First-principles data

calcium metagermanate perovskite (No. 62) by rev-vdW-DF2 → unit-cell parameter a 5.330 angstrom, unit-cell parameter b 7.489 angstrom, lattice parameter c 5.286 angstrom; vs experimental value: a = 5.27, b = 7.447, c = 5.261 Å (single crystal, 295 K, single-crystal X-ray diffraction, on the paper's own axes)
Hf$_{5}$Sn$_{3}$ (No. 193) by PBE+D3 → unit-cell parameter a 8.368 angstrom, lattice parameter c 5.667 angstrom; vs experimental value: a = 8.333, c = 5.694 Å (X-ray powder diffraction)
CeRu4Sb12 (Im-3) by optB86b-vdW → unit-cell parameter a 9.322 angstrom; vs experimental value: a = 9.266 Å (filled skutterudite)
WCl6 (R-3) by BLYP (remark: it relaxed far from the starting structure) → unit-cell parameter a 10.839 angstrom, lattice parameter c 28.381 angstrom; vs experimental value: a = 6.09, c = 16.68 Å (α)
indium trichloride (No. 12) by SCAN → unit-cell parameter a 6.463 angstrom, unit-cell parameter b 11.174 angstrom, lattice parameter c 6.441 angstrom, ∠(a, c) 109.04 degrees; vs experimental value: a = 6.415, b = 11.09, c = 6.292 Å (229.99 K, X-ray diffraction, on the paper's own axes)
C15 ErPt$_{2}$ by revTPSS → unit-cell parameter a 7.561 angstrom; vs experimental value: a = 7.575 Å (diffraction)
AgAsSe$_{2}$ (No. 166) by r²SCAN+D3 → unit-cell parameter a 3.870 angstrom, lattice parameter c 19.437 angstrom; vs experimental value: a = 3.915, c = 20.376 Å (diffraction)
manganese tungsten oxide (No. 13) by AM05 → unit-cell parameter a 4.724 angstrom, unit-cell parameter b 5.721 angstrom, lattice parameter c 4.968 angstrom, ∠(a, c) 91.13 degrees; vs experimental value: a = 4.83, b = 5.76, c = 4.994 Å (X-ray diffraction, on the paper's own axes)
elemental potassium (No. 229) by AM05 → unit-cell parameter a 5.293 angstrom; vs experimental value: a = 5.334 Å (bcc)
YbB6 (Pm-3m) by BLYP → unit-cell parameter a 4.150 angstrom; vs experimental value: a = 4.13 Å (D2_1 (CaB6 type))
chromium tetraphosphide (No. 15) by rev-vdW-DF2 → unit-cell parameter a 5.195 angstrom, unit-cell parameter b 10.731 angstrom, lattice parameter c 5.698 angstrom, ∠(a, c) 110.33 degrees; vs experimental value: a = 5.192, b = 10.761, c = 5.77 Å (powder X-ray diffraction, on the paper's own axes)
YbAgGe (No. 189) by r²SCAN+D3 → unit-cell parameter a 7.052 angstrom, lattice parameter c 4.212 angstrom; vs experimental value: a = 7.05, c = 4.14 Å (ZrNiAl type, 298 K)
L12 NbRh$_{3}$ by vdW-DF2 → unit-cell parameter a 3.993 angstrom; vs experimental value: a = 3.857 Å (diffraction)
LaPd2As2 (I4/mmm) by PBE0 → unit-cell parameter a 4.337 angstrom, lattice parameter c 10.296 angstrom
Mn5Si3-type Y$_{5}$Si$_{3}$ by PBE0 → unit-cell parameter a 8.436 angstrom, lattice parameter c 6.374 angstrom; vs experimental value: a = 8.403, c = 6.303 Å (Mn5Si3 type)
sinoite (disilicon dinitride oxide) by HSEsol → unit-cell parameter a 8.858 angstrom, unit-cell parameter b 5.487 angstrom, lattice parameter c 4.838 angstrom; vs experimental value: a = 8.872, b = 5.492, c = 4.849 Å (diffraction, on the paper's own axes)